First-principles data

Q: What does HSE06 give for Nb3BrCl6 (space group I4/mmm)?
A: The calculated Eg (direct) is 0.94 eV.

In experiments on NaOH (P21/m), the volume is 10.98 Å³/atom (diffraction).
Q: What does r2SCAN give for NaOH (space group Pnma)?
A: The atomic volume is 9.9 Å3/atom.

Task: estimate the HSE06 result for Sc2CCl2 (space group R-3m).
Answer: calculated band-gap energy 1.66 eV

Task: estimate the r2SCAN+rVV10 result for ZnPdSb2F16 (space group P-1).
Answer: theoretical density 4.28 g cm⁻³ and atomization energy per atom 3.52 eV per atom

Task: estimate the the study of a defect (r2SCAN, against HSE06's band edges) result for the point defect P_S in AlLiS₂ (space group Pna2₁).
Answer: formation energy of the defect with the Fermi level at mid-gap, under growth conditions that favour it 1.29 eV

Task: estimate the r2SCAN ΔSCF with a full core hole result for a +0.5% strained surface of HO–Si(NH)–CH₂–Si–F dimers.
Answer: Si 2p core-level shift of the left atom 1.24 eV and Si 2p XPS shift of the right-hand atom 1.48 eV

Task: estimate the PBE result for the H₃C–Si–CH₂–Si–OH surface dimer under +1.5% strain.
Answer: combined strain and steric hindrance energy 0.62 eV per dimer

Task: estimate the r2SCAN result for ThSiTe (space group P4/nmm).
Answer: heat of formation -0.98 eV per atom